{"compound": "LiLuO2", "space_group": "I41/amd", "system": "ε_biax = +1.5% in the (110) plane", "method": "PBEsol", "atomic volume [A^3/atom]": 12}
{"compound": "In2AlN2P", "space_group": "P3m1", "method": "r²SCAN", "atomic volume [A^3/atom]": 17}
{"compound": "NbRuIr2", "space_group": "P4/mmm", "method": "vdW-DF3-opt2", "atomic volume [A^3/atom]": 15}
{"compound": "BaCdMnZn2As2O2", "space_group": "I4mm", "method": "SevenNet-0 (machine-learned potential)", "atomic volume [A^3/atom]": 19}
{"compound": "TiVMoN3", "space_group": "P3m1", "method": "MACE-MPA-0 (machine-learned potential)", "atomic volume [A^3/atom]": 10}
{"compound": "GaTaO4", "space_group": "P-421m", "method": "r²SCAN", "atomic volume [A^3/atom]": 11}
{"compound": "WAl5", "space_group": "R32", "system": "ε_biax = +2% in the (10-10) plane", "method": "PET-OMAD-S (machine-learned potential)", "atomic volume [A^3/atom]": 16}
{"compound": "FeAu4Cu3", "space_group": "Pmmm", "method": "HISS", "remark": "doubtful: it relaxed to a cell whose proportions differ from the given one's by over 8%", "atomic volume [A^3/atom]": 15}
{"compound": "Mn2Ru5RhGa4", "space_group": "Cm", "system": "ε_biax = +1% in the (010) plane", "method": "PBEsol", "remark": "not the ground state", "atomic volume [A^3/atom]": 13}
{"compound": "chalcopyrite CuAlS2", "measured": "volume 18.57 Å³/atom (diffraction)", "method": "PBEsol", "atomic volume [A^3/atom]": 18}
{"compound": "NiRhCu6", "space_group": "P4/mmm", "method": "r²SCAN", "atomic volume [A^3/atom]": 12}
{"compound": "TmCuGe", "space_group": "P63mc", "system": "uniaxial strain ∥ [11-20]: +2.4%", "method": "PBEsol", "atomic volume [A^3/atom]": 18}
{"compound": "RbNaPb2Sb2", "space_group": "P3m1", "method": "PBEsol", "atomic volume [A^3/atom]": 36}
{"compound": "TaV3Ir2Co4", "space_group": "Amm2", "method": "PBEsol", "atomic volume [A^3/atom]": 12}
{"compound": "Nb2GaC MAX phase", "system": "uniaxial strain ∥ [0001]: +1%", "method": "r²SCAN", "atomic volume [A^3/atom]": 14}
{"compound": "Zr3TiAs4", "space_group": "P3m1", "system": "P = 5 GPa", "method": "HSE06", "atomic volume [A^3/atom]": 19}